Calculations on a (112̄0)-oriented surface of ordered K₀.₅Li₀.₅SbO₃ [R3] with r2SCAN+rVV10 yield a semilocal ionization energy of 6.46 eV and a depth of the conduction band minimum below the vacuum level in semilocal DFT of 4.74 eV.
Calculations on indium oxyiodide [Pmmn] with HSE06+D3 yield a computed E_g (direct) of 2.50 eV, a D_calc of 6.13 g cm⁻³ and an energy above the lowest-energy combination of other phases of 34 meV/atom.
With DFT (r2SCAN), we obtain for Au₂Rh₃Hf₄Na [P4/mmm] a formation enthalpy of -0.68 eV atom⁻¹.
With GW (G₀W₀@r2SCAN), we obtain for SnThF₈ [Pmm2] (start: r²SCAN) a computed E_g of 7.50 eV.
With r2SCAN+rVV10, we obtain for HfPdF₆ [R3̄] a computed E_g of 2.58 eV.
With PBEsol, we obtain for HfO2: polar orthorhombic HfO2 with 1 Si, 1 Y and 1 H added, and 2 Hf removed, structure 419d3b an energy relative to the initial configuration of 0.06 eV.
Calculations on CaMg2Cl6 [P-31m] with DD-RSH-CAM yield a computed E_g of 8.85 eV.
With HSE (25% exact exchange, 33% in cubic BN) defect energies in mass action, we obtain for BAs doped to 10^18.78 cm⁻³ with beryllium and grown at 900 °C with the anion chemical potential a fraction 0 of the way from the anion-poor to the anion-rich limit (remark: in holes, at the solubility limit) a log10 of the doping limit in cm⁻³ of 19.08.
With DFT (r2SCAN), we obtain for Ni₉Sb₄As₆ [P2₁/m] a volume of 15.9 Å³/atom.
Calculations on BiNbTa₂ [I4/mmm] with r2SCAN+rVV10 yield a magnetization M of 0.00 μB per atom.
With r2SCAN+rVV10, we obtain for the (110) surface of AuIn [Cmcm] a surface energy γ of 0.88 J m-2.
With r2SCAN+rVV10, we obtain for a (110)-oriented surface of YbCs₂I₂Br₂ [I4/mmm] (remark: may be polar) a surface energy γ of 0.46 J m-2.
Calculations on ZnCu₃Mg₂ [R3̄m] with DFT (r2SCAN) yield a D_calc of 5.84 g cm⁻³, an energy above the lowest-energy combination of other phases of -6 meV/atom, an E_coh of 2.94 eV atom⁻¹ and a D(E_F) of 0.36 per eV per atom.
Calculations on Sc2MgZrAs4 [I4/mmm] with DFT (r2SCAN) yield a formation enthalpy of -1.28 eV atom⁻¹.
With BEEF-vdW, on RPBE's structures, we obtain for a (101)-oriented surface of SnCoSc [Pnma] a N adsorption energy (BEEF-vdW) of -0.91 eV.
With DFT (r2SCAN), we obtain for InNaK₂Br₆ [P2₁/c] a magnetization M of 0.00 μB per atom.
With DFT (PBE), we obtain for In₂Hg₅Te₈ [I4̄m2] a D_calc of 6.76 g cm⁻³, an energy above the lowest-energy combination of other phases of -1 meV/atom, an E_coh of 1.89 eV atom⁻¹ and a D(E_F) of 0.00 per eV per atom. Experimentally, In2Hg5Te8 (sphalerite type, F-43m) has a density of 7.4069 g/cm³ (calculated from X-ray lattice parameter).
Calculations on Ga₂TeS₂ [I4₁md] with DFT (r2SCAN) yield a D_calc of 4.21 g cm⁻³, an energy above the lowest-energy combination of other phases of -21 meV/atom and an E_coh of 3.45 eV atom⁻¹.
With r2SCAN+D4, we obtain for Ge₂OS [P2₁] a magnetization M of 0.00 μB per atom.
With DFT (r2SCAN), we obtain for Ag₂Ta₂Ti₃C₃ [R3m] a volume of 13.7 Å³/atom.
With effective-mass theory with HSE06 parameters and dopant level, we obtain for GaP containing 1.5×10¹³ Mg atoms/cm³ and strained by +0.5% (remark: the next with an even envelope) an energy difference between the ground state and the next level of 28.8 meV.
With r2SCAN+rVV10, we obtain for pyrite-type platinum dibismuthide [Pa3̄] a volume of 25.4 Å³/atom. As measured, it has a volume of 25.09 Å³/atom (diffraction).
With DFT (r2SCAN), we obtain for a (112)-oriented surface of Al₂Pt₂Ba [I4/mmm] a surface energy γ of 0.97 J m-2.
Calculations on a (100)-oriented surface of calcium magnesium silicide [Pnma] with DFT (r2SCAN) yield a surface energy γ of 0.91 J m-2.
Calculations on a (111̄)-oriented surface of Ir₂Ca₂Si [C2/c] with DFT (r2SCAN) yield a work function Φ of 2.90 eV.
Calculations on the (001) surface of Tl2CaF4 [I4/mmm] with r2SCAN+rVV10 yield a VBM depth below vacuum of 5.79 eV.
Calculations on Tm₂LiAsS₂ [P3̄m1] with DFT (r2SCAN) yield a volume of 21.0 Å³/atom.
With DFT (PBE), we obtain for a (103)-oriented surface of Ag₂BaSi₂ [I4/mmm] a work function Φ of 3.48 eV.
With DFT-LDA, we obtain for Pd₅Y₂Sr₃ [P4/mmm] a formation enthalpy of -0.68 eV atom⁻¹.
With DFT (r2SCAN), we obtain for In₂Ni₈Ac₂H [C2] (no spin) a formation enthalpy of -0.23 eV atom⁻¹.
With r2SCAN+D4, we obtain for thorium nitride fluoride [P4/nmm] a volume of 16.2 Å³/atom.
Calculations on Li2NiO2 [P-3m1] with DFT (r2SCAN) yield a D_calc of 4.20 g cm⁻³, an energy above the lowest-energy combination of other phases of 30 meV/atom and an E_coh of 4.35 eV atom⁻¹.